Calculated properties

Formula & Symmetry & Case & Method & Remark & Result & experimental value \\
\hline
InAl$_5$As$_3$Sb$_3$ & #156 & Pb$_{\mathrm{In}}$, 1 in every 4 substituted & optB88-vdW & doubtful: the moment doesn't fit the electron count, so bands are partly filled on this k-mesh & total spin magnetic moment of the cell 0.556 μB; largest local spin magnetic moment μ$_{spin}$ 0.100 μB & - \\
Al$_5$Se$_8$ & #216 & - & TM & - & near-Fermi-level density of states (DOS, window half-width ≈ 0.4 eV) 0.451 states/eV per atom & - \\
Nb$_5$Au$_2$ & #139 & - & HSE & - & near-Fermi-level density of states (DOS, window half-width ≈ 0.4 eV) 0.731 states/eV per atom & - \\
Pb4ZnSnHg2Te8 & C2/m & - & r²SCAN & doubtful: the cell and its end members may not have kept one structure & enthalpy of mixing ΔH$_{mix}$ from the P2/m end members Pb$_2$SnHgTe$_4$ and Pb$_2$ZnHgTe$_4$ 4.335 meV atom⁻¹ & - \\
Pb$_4$SnSeTe$_4$ (110) & #107 & d$_{slab}$ = 9.5 Å & HSE & - & γ$_{surf}$ 0.15 J m⁻² & - \\
LaPt$_4$Si & #65 & - & r²SCAN & - & reflectivity at 589 nm 59.81 %; index of refraction at 589 nm 2.697; optical constant k at λ = 589 nm 3.630; index of refraction at 193 nm 1.706; optical constant k at λ = 193 nm 1.644 & - \\
thortveitite (scandium pyrosilicate) & #12 & Pd$_{\mathrm{Sc}}$, doped with 10% palladium & r²SCAN+rVV10 & doubtful & calculated max. energy gap near E$_F$ 2.371 eV & - \\
CaMgSb & I4/mmm & (100) surface, 8.8 Å film & HSE & doubtful: the gap is so narrow that the bands may be crossed or inverted & calculated minimum direct band gap 0.521 eV & - \\
Nb5WC3N3 & P3m1 & neutral C vacancy (site 1 of 3), 48-atom cell & r²SCAN & - & near-Fermi-level density of states (DOS, window half-width ≈ 0.4 eV) 0.329 states/eV per atom & - \\
barium titanium selenide (11-20) & #156 & d$_{slab}$ = 9.0 Å & GGA-PBEsol & - & γ$_{surf}$ 0.06 J m⁻² & - \\
LaScAgGa & - & (110) surface slab, about 13 Å thick, with tin in place of the outermost gallium & r²SCAN & - & near-Fermi-level density of states (DOS, window half-width ≈ 0.2 eV) 0.849 states/eV per atom & - \\
RhPdNiAl & F-43m & (110) surface, 6.3 Å film & r²SCAN & - & near-Fermi-level density of states (DOS, window half-width ≈ 0.2 eV) 0.542 states/eV per atom; near-E$_F$ spin polarization -43.50 %; largest local spin magnetic moment μ$_{spin}$ 0.944 μB & - \\
strontium dioxide (001) & #71 & d$_{slab}$ = 9.7 Å & HISS & doubtful: it includes the strain energy of another functional's geometry & γ$_{surf}$ 0.71 J m⁻² & - \\
B1 neptunium monoantimonide (001) & - & d$_{slab}$ = 12.2 Å & GGA-PBEsol & - & mean nearest-neighbour distance 3.041 Å; film thickness (nucleus to nucleus) 9.672 Å; minimum atomic pair distance r$_{min}$ 3.005 Å & - \\
famatinite Cu$_3$SbS$_4$ & - & Te$_{\mathrm{Sb}}$, 1 in every 4 substituted & GGA-PBEsol & - & near-Fermi-level density of states (DOS, window half-width ≈ 0.4 eV) 0.367 states/eV per atom & - \\
Pd8Ag & - & (100) film, about 8 Å thick ({110} on the underlying cubic axes), with Co for the outermost Pd & LDA & - & total magnetic moment per atom 0.85 μ_B/atom & - \\
B1 cadmium monosulfide & - & - & r²SCAN+rVV10 & - & V/N 20.0 A^3/atom & CdS (F-43m): volume = 24.81 Å³/atom (diffraction) \\
Ta$_2$MoFe & #225 & - & EAM (force field) & - & polycrystalline P-wave velocity 4.354 km/s; v$_t$ (polycrystal) 2.058 km/s; Debye temperature from elastic constants 276.9 K & - \\
Au$_5$Ag$_2$Cu (100) & #139 & d$_{slab}$ = 4.0 Å & HISS & - & near-Fermi-level density of states (DOS, window half-width ≈ 0.2 eV) 0.242 states/eV per atom & - \\
MgMn2Te4 & I41/amd & neutral Mn vacancy, 28-atom cell & r²SCAN & - & average displacement of first-nearest-neighbor atoms away from the defect site 0.005 Å; largest displacement magnitude among host-lattice atoms 0.173 Å & - \\
2H β-gallium monoselenide & - & Fe$_{\mathrm{Ga}}$, 1 in every 16 substituted & rev-vdW-DF2 & doubtful: the moment doesn't fit the electron count, so bands are partly filled on this k-mesh & calculated energy gap between occupied and unoccupied states 0.000 eV & - \\
KLaIn$_2$Cl$_6$ & #146 & Br$_{\mathrm{Cl}}$ (site 2 of 2), 1 in every 18 substituted & HLE17 & - & calculated max. energy gap near E$_F$ 1.123 eV; calculated energy gap between occupied and unoccupied states 1.123 eV & - \\
MgPt$_3$O$_6$ & #65 & Sc$_{\mathrm{Mg}}$, 1 in every 4 substituted & LDA & doubtful: the moment doesn't fit the electron count, so bands are partly filled on this k-mesh & calculated energy gap between occupied and unoccupied states 0.000 eV & - \\
V2Se3SH2 & Pm & - & LDA & doubtful: it includes the strain energy of another functional's geometry & E$_{form}$ -0.70 eV atom⁻¹ & - \\